DFT results

Ag2CO3 (P21/m), (001) surface, 14.8 Å film | PBEsol | surface energy per unit area: 0.40 J m⁻²
(110)-oriented rutile GeO$_2$ surface (P4$_2$/mnm), 12.7 Å film | HSE06@PBE | IP: 9.30 eV
PbSnCl$_4$ (Pmn2$_1$) | revTPSS (remark: doubtful) | directionally averaged hole effective mass (harmonic mean): 2.774 m₀
ordered In$_{0.5}$Al$_{0.5}$Sb (R3m), Si-on-Sb substitution (next to 3 Al and 1 In), 1 in 14 | r2SCAN | length of lattice vector a: 4.458 angstrom | unit-cell parameter c: 22.02 angstrom | average distance from the dopant site to its 4 nearest neighbors: 2.512 angstrom | relative change in volume per atom: -2.012 %
ZrNCl (R-3m), sheet, 2 layers | LDA | calculated band gap E$_g$: 1.78 eV; vs measured: bulk ZrNCl (R-3m): band gap = 3.0 eV
Sn$_3$S$_2$Se$_4$ (Cm) | PET-OMat-S+D3(BJ) (machine-learned potential) | incompressibility: 35 GPa
dreyerite (BiVO$_4$) | PBEsol | length of lattice vector a: 7.303 angstrom | unit-cell parameter c: 6.412 angstrom | ρ$_{calc}$: 6.290 g/cm3 | average nearest-neighbor distance ⟨d$_{NN}$⟩: 1.828 angstrom | mean bond length at the Bi site for 8-fold coordination: 2.439 angstrom; vs measured: a = 7.303 Å (dreyerite, zircon type, single crystal, X-ray diffraction), density = 6.25 g/cm³ (dreyerite, X-ray)
TiNb$_2$TaC$_4$ (P2/m), neutral Ta-on-Nb antisite defect (site 2 of 2), 32-atom cell | rev-vdW-DF2 | electronic density of states near the Fermi level (within about 0.4 eV): 0.338 states/eV per atom
CoAuC2Se2 (Pc), (010) surface, 16.9 Å film | r2SCAN+rVV10 (remark: doubtful: it includes the strain energy of another functional's geometry) | surface energy per unit area: 0.56 J m⁻²
delafossite PdCoO$_2$ | PBEsol | avg. Fermi velocity v$_F$: 3.861 10⁵ m/s
RbPb$_2$PBr$_2$ (P-6m2), Ge-on-P substitution, 1 in 4 | PBE (remark: doubtful: the moment doesn't fit the electron count, so bands are partly filled on this k-mesh) | M$_{tot}$ per cell: 0.558 μ_B | maximum site-projected spin moment: 0.071 μ_B
(100)-oriented polar orthorhombic ZrO$_2$ surface, 10.5 Å film | PBEsol (remark: doubtful: the cells may differ in a second way, such as a distortion that only some of them made, so their differences needn't come from the stated change) | calculated band gap E$_g$: 3.55 eV; vs measured: ZrO2 (phase not stated): band gap = 5.8 eV (gate oxide)
TiMoN$_2$ (P-3m1) | PBEsol | length of lattice vector a: 2.831 angstrom | unit-cell parameter c: 5.526 angstrom
GaAl$_5$Sb$_6$ (P3m1), neutral Al-on-Sb antisite defect (site 1 of 6), 48-atom cell | LDA | mean radial shift ⟨Δr⟩ of the defect's first neighbours (negative if inward): -0.055 angstrom | maximum displacement of a host atom from its unrelaxed position: 0.075 angstrom
SnGe$_2$N$_4$ (P2$_1$/m) | SevenNet-l3i5 (machine-learned potential) | atomic volume: 14.2 Å3/atom
SbGa$_2$AlP$_4$ (C2) | r2SCAN | electronic density of states near the Fermi level (within about 0.4 eV): 0.152 states/eV per atom